First-principles data

Ti2MoAlC2 (space group P63mc), -3% biaxial strain in the (11-20) plane, other dimensions held by DFT-PBE => N(E) within ~0.4 eV of EF 0.336 states/eV per atom, strain energy per atom 34.11 meV/atom, avg. in-plane stress (+ = tension) -15.56 GPa
Bi2Se3, sheet by DFT-r2SCAN => electron effective mass m* 0.13 m₀
AlGa3N4 (space group P3m1), [11-20] axis strained uniaxially by -2.25% by GFN1-xTB (tight binding) => atomic volume 12.7 Å³/atom
HfNbSi4Ti2 (space group Pmm2), at p = 6 GPa by DFT-PBE => N(E) within ~0.2 eV of EF 0.562 states/eV per atom
ScInSi2O7 (space group C2), at 6 GPa by DFT-HSE06 => calculated band gap 5.68 eV
AgInSSe (space group I212121) by HSE06@PBE => calculated direct gap Eg,dir 1.047 eV
Sb2Te3, 2D sheet by DFT-PBEsol (remark: doubtful) => hole effective mass (harmonic mean over directions) 0.494 m₀
InGaSbAs (space group Pmm2) by WC (remark: doubtful: it includes the strain energy of another functional's geometry) => E_form -0.13 eV per atom
O6SnTiZn2 (space group R3) by DFT-PBEsol => electron effective mass m* 0.42 m₀
Bi3In5 (space group I4/mcm), at p = 2 GPa by DFT-r2SCAN => N(E) within ~0.4 eV of EF 0.446 states/eV per atom
tetragonal BaO3Ti (space group P4mm) by DFT-PBEsol => cell length a 3.963 Å, c 4.061 Å, mass density 6.072 g/cm^3, average nearest-neighbor distance 2.086 Å, shortest Ti nearest-neighbour distance 1.838 Å, maximum first-shell Ti–neighbour separation r_max 2.223 Å [experiment: a = 3.996, c = 4.031 Å (neutron powder diffraction), density 6 g/cm³ (300 K)]
In3Li (space group Pm-3m) by DFT-PBE (remark: doubtful) => N(E) within ~0.2 eV of EF 0.414 states/eV per atom, average vF 11.20 10⁵ m/s
GeO8SiZn4 (space group I-4) by rigid-ion Morse (force field) => elastic constant C44 69.06 GPa, isotropic Poisson ratio (VRH) 0.363, aggregate compressional wave velocity VP 6.218 km/s, polycrystalline transverse sound velocity 2.884 km/s, Debye temperature from elastic wave velocities 425.9 K
In2Pt (space group Fm-3m) by WC => N(E) within ~0.2 eV of EF 0.388 states/eV per atom, average vF 11.17 10⁵ m/s
N4WZn3 (space group P21) by GLLB-SC => calculated band gap 1.44 eV [experiment: N4WZn3 (Pmn21): band gap 4.0 eV (powder, diffuse reflectance)]
GaInN2 (space group P63mc) by DFT-PBEsol => cell length a 3.291 Å, c 10.69 Å, mass density 7.037 g/cm^3, average nearest-neighbor distance 1.980 Å, shortest Ga nearest-neighbour distance 1.890 Å, maximum first-shell Ga–neighbour separation r_max 2.042 Å